Calculated properties

crystal & symmetry & case & theory & remark & formation enthalpy [eV per atom] & lab value \\
\hline
cesium copper scandium chloride (Cs2CuScCl6) & P-3m1, no. 164 & - & PET-OMAD-S (machine-learned potential) & - & -1.84 & - \\
Li2PdAu intermetallic & Fm-3m, no. 225 & - & LDA & - & -0.49 & - \\
niobium titanium selenide (Nb3TiSe8) & C2/m, no. 12 & - & LDA & doubtful: it includes the strain energy of another functional's geometry & -0.77 & - \\
ordered GeS0.5Se0.5 & R3m, no. 160 & - & MACE-MPA-0 (machine-learned potential) & - & -0.21 & - \\
yttrium gallium aluminum nitride (YGaAlN3) & P3m1, no. 156 & - & r2SCAN & - & -0.98 & - \\
Mg3Zn4O7 & Cm & Cm order with 48% unlike pairs & r2SCAN & - & -2.19 & - \\
PbHfCSn & R3m, no. 160 & - & r²SCAN+rVV10 & - & 0.17 & - \\
CdGePCl & P3m1, no. 156 & - & LDA & - & -0.06 & - \\
TaWS2Se2 & P3m1, no. 156 & - & MACE-MPA-0 (machine-learned potential) & doubtful: it includes the strain energy of another functional's geometry & -0.78 & - \\
Cd2Hg2Cl3I5 & Pmm2, no. 25 & - & PBE+D3(BJ) & - & -0.77 & - \\
ScGe2TaO6 & Pmm2, no. 25 & - & LDA & doubtful: it includes the strain energy of another functional's geometry & -2.57 & - \\
LuNi2B2C & I4/mmm, no. 139 & - & WC & doubtful: it includes the strain energy of another functional's geometry & -0.54 & - \\
ordered PdGe0.5Si0.5 & P2_1/m, no. 11 & - & PBE & doubtful: it includes the strain energy of another functional's geometry & -0.48 & - \\
Sr2CdInBi4 intermetallic & I-4m2, no. 119 & - & LAK & doubtful: it includes the strain energy of another functional's geometry & -0.41 & - \\
β-Si3N4 & P6_3/m, no. 176 & initialized in the P63 phase & PBE+D3(BJ) & doubtful: it includes the strain energy of another functional's geometry & -1.27 & formation enthalpy -828 kJ/mol (powder, 298.15 K, fluorine combustion calorimetry) \\
indium antimonide (InSb) & P4/mmm, no. 123 & P4/mmm before relaxation & SCAN & doubtful: it includes the strain energy of another functional's geometry & 0.12 & InSb (F-43m): formation enthalpy -30.5 kJ/mol (298.15 K) \\